GGA-PBEsol predicts that NaLaHf2O6 (space group R3) has a mean electronic dielectric constant ε_∞ of 4.618, a n_∞ (orientational average) of 2.149 and a n_e − n_o of -0.049.

Measurements on unstrained InSbSe3 (Pnma) find a band gap of 0.92 eV (optical measurement). Hartree-Fock predicts that InSbSe3 (space group Cmc21) (-1.5% uniaxial strain along [100]) has a calculated minimum direct band gap of 6.083 eV.

PET-OMAD-S (machine-learned potential) gives AgAuYIn (space group No. 216) (remark: without LO-TO splitting) a top zone-centre optical mode of 159 cm-1.

r²SCAN gives W2AlCuO8 (space group No. 15) a volume per atom of 10.4 Å3/atom.

LDA predicts that Ti2B (space group No. 166) (remark: without LO-TO splitting) has a top zone-centre optical mode of 562 cm-1.

GGA-PBEsol gives GaCu2ScO4 (space group No. 164) (ε_biax = +0.75% in the (0001) plane) a volume per atom of 11.9 Å3/atom.

GGA-PBEsol predicts that V2NSb (space group No. 194) (using the V2NAs cell parameters) has a N(E) within ~0.2 eV of E_F of 0.960 states/eV per atom.

HSE gives Hg2Cd5S6Se (space group No. 44) a calculated band gap E_g of 1.18 eV.